First-principles data

| Formula | Space group | Case | Theory | Remark | Volume [Å³/atom] | expt. |
|---|---|---|---|---|---|---|
| tetragonal YTa₂Rh₃ intermetallic | #123 | - | PET-OMat-S (machine-learned potential) | - | 17.9 | - |
| tetragonal V₃In intermetallic | #123 | - | r²SCAN | - | 15.2 | - |
| rocksalt ScSe | #225 | +2% equibiaxial strain in (001) | r²SCAN | - | 21.1 | unstrained ScSe (Fm-3m): volume = 20.09 Å³/atom (diffraction) |
| tetragonal KLiHgTe₂ (potassium lithium mercury telluride) | #119 | - | PBEsol | - | 30.0 | - |
| rhombohedral TeSe₂ | #166 | +1.5% uniaxial strain parallel to [11̄00] | HSE06+D3 | - | 28.4 | - |
| trigonal TiMo₃Ga₂C₂ (titanium molybdenum gallium carbide) | #156 | - | PBEsol | - | 13.0 | - |
| Ag3PS2Te2 | C2 | - | MACE-MPA-0 (machine-learned potential) | doubtful: it relaxed to a cell whose proportions differ from the given one's by over 8% | 26.3 | - |
| trigonal CsAgPbF₆ (cesium silver lead fluoride) | #149 | - | PBEsol+D3 | - | 21.7 | - |
| monoclinic Ti₂NbMo₃ intermetallic | #6 | - | r²SCAN | - | 16.2 | - |
| rhombohedral AgAlS₂ (silver aluminum sulfide) | #166 | - | PET-OMat-S+D3(BJ) (machine-learned potential) | - | 19.3 | AgAlS2 (P3m1): volume = 18.14 Å³/atom (diffraction) |
| tetragonal NbTi₂AlB (niobium titanium aluminum boride) | #123 | - | HSE06 | - | 15.5 | - |
| tetragonal HfZrGe₂O₈ | #82 | - | BEEF-vdW | - | 10.7 | - |
| CdMgSSe | P3m1 | - | PBEsol | - | 25.4 | - |
| orthorhombic V₅Cr intermetallic | #65 | - | r2SCAN-L | - | 13.0 | - |
| monoclinic Mo₂WRu₃Ni₆ intermetallic | #12 | -2.4% equibiaxial strain in (001) | r²SCAN | - | 12.1 | - |
| monoclinic MgCd₂Se₂Te | #8 | - | PBEsol | - | 29.6 | - |
| NaHS | P21/m | - | PET-MAD-S 1.6+D3(BJ) (machine-learned potential) | - | 16.4 | - |
| NbPt6Sn | P4/mmm | - | r2SCAN+SOC | - | 16.0 | - |
| cubic Al₂ScZn intermetallic | #216 | - | vdW-DF3-opt2 | - | 17.1 | - |
| monoclinic Y₂H₂SeS₃ | #6 | +0.75% uniaxial strain parallel to [010] | rVV10 | - | 22.3 | - |
| Cs2AsNO6 | Pmm2 | - | PBEsol | - | 18.8 | - |
| monoclinic Cd₂Zn₂SeS₃ | #5 | - | BEEF-vdW | - | 24.2 | - |
| monoclinic PbCO₂Cl | #12 | - | vdW-DF-C09 | - | 16.1 | - |
| Ag2CdGeSeTe3 | Cm | +1% uniaxial strain along [100] | HSE06 | - | 31.0 | - |
| hexagonal SrCaNI | #186 | - | PET-OMAD-S (machine-learned potential) | - | 23.9 | - |
| Mn2AlSi2 | P-3m1 | - | MACE-MPA-0 (machine-learned potential) | not the ground state | 13.7 | - |
| orthorhombic RuIr₅ intermetallic | #65 | - | MACE-MPA-0 (machine-learned potential) | - | 14.3 | - |
| rhombohedral NiO (nickel oxide) | #166 | - | PBEsol | - | 8.7 | NiO (Fm-3m): volume = 9.08 Å³/atom (diffraction) |
| GaAl2N3 | P63mc | +1% biaxial strain in the (0001) plane | PET-OMat-S (machine-learned potential) | - | 11.2 | - |
| MgCdSi2Sb4 | I-4 | - | PBEsol+D3(BJ) | - | 28.9 | - |
| tetragonal Ta₈Ga intermetallic | #139 | - | MS0 | - | 17.3 | - |
| alpha-Ti₃AlC₂ | - | - | r²SCAN | - | 12.7 | - |